PBE run on TaMoN in No. 129, (100) surface plane, 6.2 Å film finished: work function = 3.8 eV
PBEsol run on Ta2MoCo in No. 225, (110) surface plane, 6.6 Å film finished: work function = 4.7 eV
LDA run on MoSTe in No. 186, sheet, 2 layers finished: work function = 3.5 eV
PBEsol run on MnCoSi in No. 62, (100) surface plane, 11.2 Å film finished: work function = 4.2 eV
PBEsol run on HfZrN in No. 65, (100) surface plane, 3.7 Å film finished: work function = 3.8 eV
PW91 run on WC-type niobium nitride, (11-20) surface plane, 4.4 Å film finished: work function = 3.5 eV; vs measured: NbN (phase not stated): work function = 3.92 eV
PBEsol run on TaWN2 in No. 187, (11-20) surface plane, 8.7 Å film finished: work function = 4.5 eV
LDA run on TaS2 (tantalum disulfide) in No. 166, sheet, 2 layers finished: work function = 5.4 eV; vs measured: TaS2 (P63/mmc): work function = 5.6 eV
revPBE run on ZrMoTe8 in P422, (100) surface, 13.1 Å film finished: work function = 4.6 eV
LDA run on rutile molybdenum dioxide, (001) surface plane, 5.4 Å film finished: work function = 4.4 eV; vs measured: MoO2 (P21/c): work function = 5.9 eV (photoemission spectroscopy)
PBEsol run on umangite (Cu3Se2), (100) surface plane, 12.5 Å film finished: work function = 5.5 eV
r2SCAN+SOC run on Mo3Ag2 in No. 12, (100) surface plane, 6.8 Å film finished: work function = 4.4 eV
BLYP run on Cr2AsSb in No. 187, (11-20) surface plane, 7.6 Å film finished: work function = 4.3 eV
r2SCAN+rVV10 run on ScVB2 in P21/m, (010) surface, 9.2 Å film finished: work function = 3.7 eV
PBE+D3(BJ) run on As (arsenic) in No. 64, sheet, 3 layers finished: work function = 4.3 eV; vs measured: As (R-3m): work function = 3.75 eV (flagged relatively uncertain, photoemission)
r2SCAN run on AgCuAl2, (110) film, about 8 Å thick finished: work function = 4.4 eV
PBE run on PdNi2 in No. 71, (100) surface plane, 6.6 Å film finished: work function = 4.5 eV
LDA run on TiMoN2 in No. 164, (10-10) surface plane, 4.9 Å film finished: work function = 4.6 eV
PBE run on Sr2TiNbO6 in I4/m, (100) surface, 5.6 Å film finished: work function = 2.9 eV
PBE run on PdNiGe2 in No. 11, (010) surface plane, 3.5 Å film finished: work function = 4.7 eV
LDA run on SnGeSe4, In_Ge in a sheet, 16.7% In finished: work function = 6.1 eV
BLYP run on RuRhAl2 in No. 123, (110) surface plane, 6.3 Å film finished: work function = 4.4 eV
PBEsol run on rock-salt indium phosphide, (110) surface plane, 3.9 Å film finished: work function = 4.7 eV; vs measured: InP (F-43m): work function = 4.65 eV ((110) face)
PBE run on InGa4 in P4/nbm, (100) surface, 11.4 Å film finished: work function = 4.0 eV